Computed values

Crystal; Space group; System; Theory; Remark; Result; lab value
NbMoO₄; I-4m2, tetragonal; -; BLYP; -; magnetic moment 0.44 μB per atom; -
MoZrS₄; Cmmm, orthorhombic; pressurized to 1 GPa; GFN1-xTB (tight binding); doubtful: it relaxed to a cell whose proportions differ from the given one's by over 8%; density of states within about 0.2 eV of the Fermi level 1.387 states/eV per atom; -
anatase-type ZrO₂; -; (001) biaxial strain, ε = +2%; r2SCAN meta-GGA; -; volume 14.6 Å³ per atom; unstrained ZrO2 (P21/c): volume 11.73 Å³/atom (298 K, diffraction)
InGaO₃; P6₃/mmc, hexagonal; -; DFT (PBE); without LO-TO splitting; highest zone-center phonon 624 cm⁻¹; -
ZrSi₃C₂Ge₂; Cmm2, orthorhombic; pressurized to 5 GPa; DFT (PBEsol); -; density of states within about 0.2 eV of the Fermi level 0.241 states/eV per atom; -
K₃As; Fm-3m, cubic; -; DFT (PBEsol); -; volume 32.4 Å³ per atom; K3As (P63/mmc): volume 36.99 Å³/atom (diffraction)
GaAl4Sb5; Cm; -; DFT (PBEsol); -; formation energy -0.11 eV per atom; -
KAuC₂N₂; R-3, rhombohedral; -; SCAN; doubtful: it includes the strain energy of another functional's geometry; formation energy -0.19 eV per atom; -
SnSi₅Ge₆; P-4m2, tetragonal; sheared by +2.25% between the [110] and [001] axes; GLLB-SC; -; hole mass (harmonic mean over directions) 0.131 m_e; -
IrSi; Pm-3m, cubic; at the lattice parameters of CoSi; DFT (PBE); without LO-TO splitting; highest zone-center phonon 365 cm⁻¹; -
Mo4SSe7; Pm; -1.5% biaxial strain in the (001) plane; GFN1-xTB (tight binding); doubtful: it relaxed to a cell whose proportions differ from the given one's by over 8%; "hole mass (harmonic mean over directions) 1.331 m_e; energy relative to the unstrained cell 4.445 meV/atom; mean in-plane stress, positive in tension -2.451 GPa"; -
Pt₄Zn₃Ga₃; P2/m, monoclinic; -; PET-OMAD-S (machine-learned potential); -; formation energy -0.53 eV per atom; -